Within PBE, ordered Zr0.5Ti0.5Se2 (P-4m2) (under an applied pressure of 2 GPa) (remark: doubtful) is found to have a density of states within about 0.2 eV of the Fermi energy of 0.117 states/eV per atom.
InGaNAs (R3m) was studied in PET-OMat-S (machine-learned potential), where its incompressibility equals 80 GPa.
Within PBEsol, zinc indium selenide (ZnIn2Se4) (Aem2) (ε_biax = -2.4% in the (001) plane) (remark: doubtful) is found to have a reciprocal of the direction-averaged inverse hole effective mass of 0.210 mₑ.
Within LDA, ordered AlP0.5As0.5 (R3m) (under an applied pressure of 2 GPa) is found to have an electron effective mass m* of 0.31 mₑ.
Experiment gives RhGe (orthorhombic MnP-type, Pnma) a = 5.704, b = 3.215, c = 6.504 Å (Pnma setting, single crystal X-ray diffraction, on the paper's own axes). Experiment gives unstrained RhGe (Pnma) a density of 9.7 g/cm³ (calculated from X-ray cell). Within r²SCAN, RhGe (Pnma) (+2.4% uniaxial strain along [100]) is found to have an a of 5.796 Å, a b of 3.251 Å, a c lattice constant of 6.437 Å, a ρ_calc of 9.612 g cm⁻³, an average nearest-neighbor distance ⟨dNN⟩ of 2.480 Å and a min. Ge–1NN distance of 2.480 Å.
Within PBE, PbZn2PSb (P4mm) (under an applied pressure of 3 GPa) is found to have a volume of 24.3 Å^3/atom.
Experiment gives InP0.6As0.4 (alloy, F-43m) a band gap of 0.93 eV (film, 4 K, photoluminescence). ordered InP0.6As0.4 (Cm) was studied in PBEsol (remark: doubtful: the gap is so narrow that the bands may be crossed or inverted), where its theoretical smallest valence-to-conduction band gap at the same k-point equals 0.082 eV.
zirconium disilicide (ZrSi2) (Fddd) (ε_biax = -1.5% in the (001) plane) was studied in PET-OMAD-S (machine-learned potential), where its ΔE vs. the undeformed cell equals 5.926 meV per atom and its ⟨σ∥⟩ (tension positive) equals -4.007 GPa.
KMnS2 (C2/c) was studied in PBEsol, where its magnetization M equals 0.50 μB/atom.
Ru6CN2 (P312) (in the Ta6CN2 lattice) was studied in PBE, where its density of states within about 0.2 eV of the Fermi energy equals 1.323 states/eV per atom.
Nb2Cu (P4/mmm) (in the Ga2Cu lattice) was studied in PBEsol, where its incompressibility equals 223 GPa.
Within PBEsol, Sc8AlInN10 (P4/m) is found to have a theoretical energy band gap of 0.53 eV.
BiSb3SeTe5 (Cm) was studied in LDA (remark: doubtful: it includes the strain energy of another functional's geometry), where its ΔEf equals -0.12 eV/atom.
Cd5HgS6 (P3m1) was studied in PBEsol, where its ρ_calc equals 5.325 g cm⁻³, its average nearest-neighbor distance ⟨dNN⟩ equals 2.524 Å, its a equals 4.130 Å, its c lattice constant equals 20.16 Å and its average S-site bond length (4 nearest neighbors) equals 2.526 Å.
Within PBEsol, SrMnIn2 (P4/nmm) is found to have a ΔEf of 0.07 eV/atom.
Within vdW-DF-C09, SrInSn (P63/mmc) is found to have a ΔEf of -0.62 eV/atom.
When unstrained YVO3 (low-temperature perovskite phase (below 75 K), Pnma) is measured, the ordered moment is 1.72 μB (single crystal, for V, neutron diffraction magnetic refinement). Within PBEsol, YVO3 (Imma) (+2% strain along [010], no Poisson relaxation) is found to have a density of states within about 0.2 eV of the Fermi energy of 0.530 states/eV per atom, a spin polarisation in the vicinity of the Fermi level of 99.43 %, a highest spin moment of any atom of 1.772 Bohr magnetons, a ΔE vs. the undeformed cell of 3.235 meV per atom and an axial stress under uniaxial loading (tensile positive) of 5.061 GPa.
BiTiO3 (R3m) was studied in LDA, where its density of states within about 0.2 eV of the Fermi energy equals 0.466 states/eV per atom.
Within PBEsol, Hf2Au (I4/mmm) (remark: without LO-TO splitting) is found to have a highest phonon wavenumber at q = 0 (without LO–TO splitting) of 171 1/cm.
Within PET-OMat-S (machine-learned potential), LiVOS (P3m1) (remark: doubtful: it relaxed to a cell whose proportions differ from the given one's by over 8%) is found to have a min. optical phonon freq. at Γ (imag. as negative) of 95.32 1/cm.
W2PtNi (Pmmm) was studied in EAM (force field), where its volume equals 15.2 Å^3/atom.
SnPb4Ge5 (I-4m2) was studied in SevenNet-0 (machine-learned potential), where its elastic modulus C44 equals 9.47 GPa, its VRH Poisson's ratio equals 0.400, its longitudinal wave velocity of the polycrystalline aggregate equals 2.868 km/s, its polycrystalline shear wave velocity equals 1.173 km/s and its Debye temperature from elastic constants equals 123.1 K.
YScGaN3 (P3m1) (uniaxial strain ε = -1% along [11-20]) was studied in PBEsol (remark: doubtful), where its electron effective mass m* equals 0.34 mₑ.
Within r²SCAN, ordered Ge0.5Si0.5O2 (Cmmm) (uniaxial strain ε = +1.2% along [100]) (remark: without LO-TO splitting) is found to have a highest phonon wavenumber at q = 0 (without LO–TO splitting) of 896 1/cm.
Within HSE06@PBE, ordered Ge0.125Si0.875C (P3m1) (uniaxial strain ε = -0.75% along [0001]) is found to have a theoretical energy band gap of 2.84 eV.
When ZrTe2 (P-3m1) is measured, the density is 6.38 g/cm³. Within r²SCAN, zirconium ditelluride (ZrTe2) (Pa-3) is found to have a ρ_calc of 6.264 g cm⁻³, an average nearest-neighbor distance ⟨dNN⟩ of 2.937 Å, an a of 7.162 Å and an average Zr-site bond length (6 nearest neighbors) of 2.937 Å.
Within PBEsol, IrNiGe (Pmn21) is found to have a ρ_calc of 13.74 g cm⁻³, an average nearest-neighbor distance ⟨dNN⟩ of 2.430 Å, an a of 3.934 Å, a b of 5.318 Å, a c lattice constant of 7.475 Å and an average distance from the Ir site to its first coordination shell of 2.651 Å.
ScCr6Ge6 (P6/mmm) was studied in PBE, where its highest spin moment of any atom equals 0.000 Bohr magnetons.
Within PBE0, KCdSb (P4/nmm) is found to have a theoretical energy band gap of 0.00 eV.
Within PET-OMAD-S (machine-learned potential), YSc2InN4 (I4/mmm) is found to have a volume of 12.4 Å^3/atom.
hcp zirconium (-3.6% biaxial (0001) strain at constant perpendicular cell length) was studied in PET-MAD-S 1.6 (machine-learned potential), where its min. optical phonon freq. at Γ (imag. as negative) equals 77.63 1/cm.
Na2AgSn (P63/mmc) was studied in PBE, where its ΔEf equals -0.15 eV/atom.